First-principles data

hybrid DFT (HSE06) predicts that rock-salt BaTe ([001] axis strained uniaxially by +2.4%) has a calculated minimum direct band gap of 2.552 eV.
HSE06@PBE predicts that hexagonal Al2BN3 [P63mc, No. 186] has a calculated minimum direct band gap of 5.942 eV.
hybrid DFT (HSE06) predicts that a sheet of ZrSeTe has a calculated minimum direct band gap of 1.476 eV.
HSE06@PBE predicts that trigonal HfSi5C6 [P3m1, No. 156] has a calculated minimum direct band gap of 2.169 eV.
PBE0@PBE predicts that tetragonal LaYAl2O6 [P4/mmm, No. 123] (at p = 10 GPa) has a calculated minimum direct band gap of 6.099 eV.
DFT (LDA) gives monoclinic GaB3N3As [Cm, No. 8] (at p = 4 GPa) a calculated minimum direct band gap of 0.452 eV.
HSE06@PBE gives Cd7HgSe8 [P3m1] a calculated minimum direct band gap of 0.977 eV.
mBJ predicts that CaVAsO6 [Cm] (+0.5% biaxial strain in the (001) plane) has a calculated minimum direct band gap of 3.162 eV.
HSE06@PBE gives tetragonal ordered Ba0.5Ca0.5ZrO3 [P4/mmm, No. 123] (constrained to the SrCaZr2O6 lattice) a calculated minimum direct band gap of 5.492 eV.
DFT (PBEsol) predicts that tetragonal ordered In0.5Ga0.5N [P-4m2, No. 115] has a calculated minimum direct band gap of 0.292 eV. Experiment gives In0.5Ga0.5N (alloy, wurtzite, P63mc) a band gap of 1.75 eV (film, 295 K, optical absorption).
DFT (PBE) predicts that orthorhombic ScCuOSe [Pmm2, No. 25] (constrained to the ScCuOTe lattice) has a calculated minimum direct band gap of 0.582 eV.
GW (G₀W₀@PBE) predicts that rhombohedral PbSnSeTe [R3m, No. 160] has a calculated minimum direct band gap of 0.189 eV.
PBEsol0 predicts that rhombohedral ordered LiTa0.5Nb0.5O3 [R3, No. 146] has a calculated minimum direct band gap of 5.764 eV.
DFT (PBE) predicts that wurtzite AlSb ((10-10)-plane biaxial strain: -2.25%) has a calculated minimum direct band gap of 0.770 eV. In the lab, AlSb (F-43m) shows a smallest direct gap of 2.22 eV (single crystal, 300 K, p-type, electroreflectance).
HSE06@PBE predicts that tetragonal Bi2O2S [I4/mmm, No. 139] has a calculated minimum direct band gap of 2.311 eV.
DFT (PBE) gives monoclinic ordered Sn0.2Si0.8 [Cm, No. 8] ((001)-plane biaxial strain: +1.2%) a calculated minimum direct band gap of 0.189 eV.